{"formula": "ZnSb2Se", "sg": "R3m", "xc": "r2SCAN+D3(BJ)", "atomic volume [Å3/atom]": 28.6}
{"formula": "CsAuF6", "sg": "R-3m", "case": "biaxially strained by -0.5% in the (0001) plane", "xc": "DFT (PBEsol)", "atomic volume [Å3/atom]": 18.6}
{"formula": "Ba3Lu4O9", "sg": "R32", "xc": "DFT (r2SCAN)", "atomic volume [Å3/atom]": 16.2, "experimental value": "Ba3Lu4O9 (R3): volume = 16.24 Å³/atom (diffraction)"}
{"formula": "NiZrF6", "sg": "Fm-3m", "case": "biaxially strained by +0.75% in the (001) plane", "xc": "PET-OMat-S (machine-learned potential)", "atomic volume [Å3/atom]": 16.7}
{"formula": "AgAuZnGeSe4", "sg": "I-4", "xc": "PET-OMAD-S+D3(BJ) (machine-learned potential)", "atomic volume [Å3/atom]": 23.3}
{"formula": "SbH", "sg": "Aem2", "xc": "rev-vdW-DF2", "atomic volume [Å3/atom]": 20.8}
{"formula": "TaMoW2", "sg": "Fm-3m", "xc": "rMS-RPBEl", "atomic volume [Å3/atom]": 16.2}
{"formula": "Ti3NbMoSi3", "sg": "P4mm", "xc": "DFT (PBEsol)", "atomic volume [Å3/atom]": 15.0}
{"formula": "RhSn2", "sg": "I4/mcm", "xc": "DFT (PBEsol)", "atomic volume [Å3/atom]": 19.4, "experimental value": "volume = 19.37 Å³/atom (diffraction)"}
{"formula": "YInSc2Te2", "sg": "P4mm", "xc": "DFT (r2SCAN)", "atomic volume [Å3/atom]": 26.5}
{"formula": "Na2MnSnBr6", "sg": "R3", "xc": "PET-OMat-S (machine-learned potential)", "atomic volume [Å3/atom]": 30.9}
{"formula": "LuMnNiGe2", "sg": "I-4m2", "xc": "hybrid DFT (HSE06)", "remark": "doubtful", "atomic volume [Å3/atom]": 16.8}